SevenNet-l3i5 (machine-learned potential) predicts that ReWTa2P4 (P-6m2, no. 187) has an atomic volume of 15 Å3/atom.
HSE06 hybrid DFT predicts that C49 HfSi2 (Cmcm) (at 16 GPa) has an atomic volume of 15 Å3/atom. In experiments on HfSi2 (Cmcm) at ambient pressure, the volume is 16.23 Å³/atom (diffraction).
DFT (PBEsol) predicts that strontium lutetium oxide (Fd-3m, no. 227) has an atomic volume of 16 Å3/atom.
DFT (PBEsol) predicts that CdCs2S2 (Ibam, no. 72) has an atomic volume of 34 Å3/atom.
MS1 gives Zn2GeO4 (Cmc21) an atomic volume of 10 Å3/atom. Experimentally, Zn2GeO4 (R-3) has a volume of 13.41 Å³/atom (diffraction).
vdW-DF2 predicts that Ta2AlTiC4 (P2/m, no. 10) has an atomic volume of 11 Å3/atom.
DFT (PBEsol) predicts that Al3AgCu2S6 (C2, no. 5) has an atomic volume of 19 Å3/atom.
DFT (PBEsol) predicts that Pd3Zn (Pm-3m) (+0.75% biaxial strain in the (001) plane) has an atomic volume of 14 Å3/atom.
HSEsol gives Rh3La2Ge (R-3m, no. 166) an atomic volume of 18 Å3/atom.
vdW-DF-C09 gives delta-YH2 (Fm-3m) an atomic volume of 11 Å3/atom. Experiment gives YH2 (Fm-3m) a volume of 11.71 Å³/atom (diffraction).
DFT (PBEsol) gives HfTeH2 (R3m, no. 160) an atomic volume of 13 Å3/atom.
SevenNet-0 (machine-learned potential) predicts that SrGeF6 (Fm-3m) (+1.2% biaxial strain in the (111) plane) has an atomic volume of 19 Å3/atom.
SG4 gives tetragonal scheelite bismuth vanadate (I41/a, no. 88) (-1% biaxial strain in the (001) plane) an atomic volume of 12 Å3/atom. In the lab, unstrained BiVO4 (Pbcn) shows a volume of 13.44 Å³/atom (diffraction).
DFT-LDA gives YLaO2F2 (P4mm, no. 99) an atomic volume of 14 Å3/atom.
HSE06 hybrid DFT predicts that SnAl2MgAs4 (I-42m, no. 121) has an atomic volume of 25 Å3/atom.
r2SCAN+rVV10 predicts that Ti2CrSiC4 (P3m1, no. 156) has an atomic volume of 12 Å3/atom.